We ran r2SCAN+U on orthorhombic YCrNbO6 (Pmn2_1) and found that its volume per atom is 11 Å³/atom.

We ran r2SCAN on monoclinic Li3BP2O8 (C2/c) and found that its volume per atom is 10 Å³/atom. Experiment gives Li3BP2O8 (P-1) a volume of 9.97 Å³/atom (293 K, diffraction).

When monoclinic BeAs2O6 (C2) is calculated with r2SCAN+rVV10, the volume per atom is 12 Å³/atom.

When tetragonal ScAlP (P4/nmm) is calculated with r2SCAN+rVV10, the volume per atom is 18 Å³/atom.

When rhombohedral Zr3O2 (R-3c) is calculated with r2SCAN, the volume per atom is 14 Å³/atom.

We ran r2SCAN on V6ZnSn (Amm2) and found that its volume per atom is 15 Å³/atom.

When monoclinic Hg2ZnO3 (Pc) is calculated with r2SCAN+rVV10, the volume per atom is 14 Å³/atom.

We ran r2SCAN on bcc tin (Im-3m) (without spin polarization) and found that its volume per atom is 27 Å³/atom. In the lab, Sn (I41/amd) shows a volume of 27.06 Å³/atom (298 K, diffraction).

When AlGe2N3 (Pca21) is calculated with r2SCAN, the volume per atom is 13 Å³/atom.

We ran r2SCAN on monoclinic Fe5N (P2/m) and found that its volume per atom is 11 Å³/atom.

We ran r2SCAN on Cr5B4 (P6/mmm) and found that its volume per atom is 9 Å³/atom.

When La2Te3 (Pnma) (no spin) is calculated with r2SCAN+rVV10, the volume per atom is 34 Å³/atom.

When Sr2Be3Sc2SiO10 (R3m) is calculated with r2SCAN, the volume per atom is 11 Å³/atom.

We ran r2SCAN on orthorhombic HgCd2TeSe2 (Imm2) and found that its volume per atom is 31 Å³/atom.

When hexagonal bismuth (Bi) (P6_3mc) is calculated with r2SCAN+rVV10, the volume per atom is 37 Å³/atom. In experiments on Bi (R-3m), the volume is 35.07 Å³/atom (78 K, diffraction).

We ran r2SCAN on orthorhombic Cs2NiO3 (Cmcm) and found that its volume per atom is 22 Å³/atom.